Computed values

We ran hybrid DFT (HSE06) on TiAl3-type Pd₃In [#139] (+2% biaxial strain in the (110) plane) and found that its electronic density of states near the Fermi level (within about 0.2 eV) is 0.283 states/eV per atom, its average vF is 9.179 10⁵ m/s, its E_strain is 7.601 meV per atom and its average of the two in-plane principal stresses (tension taken as positive) is 3.706 GPa.

We ran DFT (LDA) on rock-salt NaCl [Fm-3m] (+0.8% biaxial strain in the (110) plane) and found that its E_strain is 0.472 meV per atom and its average of the two in-plane principal stresses (tension taken as positive) is 0.461 GPa.

We ran Hartree-Fock+SOC on the strontium yttrium copper selenide SrYCuSe₃ [#63] (on the lattice of BaYCuSe3) and found that its calculated Eg is 7.80 eV.

We ran LAK on TiMo₃Se₂Te₆ [#156] (-2% uniaxial strain along [1-100]) and found that its electronic density of states near the Fermi level (within about 0.4 eV) is 0.246 states/eV per atom.

We ran hybrid DFT (HSE06) on ordered CsNi₂Se₁.₅S₀.₅ [#38] (remark: doubtful: it relaxed to a cell whose proportions differ from the given one's by over 8%) and found that its calculated smallest valence-to-conduction band gap at the same k-point is 0.732 eV.

We ran DFT (r2SCAN) on MgTiRhGa [F-43m] and found that its atomic volume is 14.9 Å^3/atom.

We ran DFT (r2SCAN) on CrB-type VB [Cmcm] (+1.2% biaxial strain in the (100) plane) and found that its atomic volume is 9.1 Å^3/atom. In experiments on unstrained VB (Cmcm), the volume is 9.43 Å³/atom (diffraction).

When InAlPAs [Pmm2] (+1% biaxial strain in the (001) plane) is calculated with PET-OMAD-S (machine-learned potential), the orientation-averaged phonon thermal conductivity at 300 K is 21.57 W/m·K and the average κL at 300 K (isotopically pure) is 21.62 W/m·K.

When Au3Ag [Pmm2] (at 3 GPa) is calculated with PET-OMat-S (machine-learned potential), the atomic volume is 17.5 Å^3/atom.

We ran PET-OMat-S (machine-learned potential) on Yb4Ag3PtSb4 [P-43m] and found that its atomic volume is 24.8 Å^3/atom.

We ran HSE06+D3(BJ) on TiSnS₂Te₂ [#156] and found that its incompressibility is 42 GPa.

We ran DFT (r2SCAN) on In₂Ga₂BNP₄ [#8] and found that its electron effective mass is 0.35 mₑ.

When the chromium boride CrB₃ [#166] (on the lattice of ReB3) is calculated with hybrid DFT (HSE06) (remark: doubtful: the average over energy may be far from the value at the Fermi level itself, and can even change the other way), the electronic density of states near the Fermi level (within about 0.2 eV) is 0.120 states/eV per atom.

We ran DFT (PBEsol) on YNi3Al2 [Cmmm] and found that its atomic volume is 14.5 Å^3/atom.

When the La-Cu-Ga compound LaCu₂Ga₃ [#191] (+1.6% biaxial strain in the (10-10) plane) is calculated with DFT (r2SCAN) (remark: without LO-TO splitting), the ω_max(Γ) is 240 cm^-1.

When the zinc gallium oxide Zn₂Ga₂O₅ [#160] is calculated with r²SCAN+D4, the enthalpy of formation is -1.88 eV per atom.